DFT results

In experiments on BN (hexagonal, AA' stacking, P63/mmc), the highest zone-centre phonon is 1367 cm⁻¹ (infrared spectroscopy). Within DFT-LDA, BN (space group P-6m2) (remark: without LO-TO splitting) is found to have an ω_max(Γ) of 1393 cm⁻¹.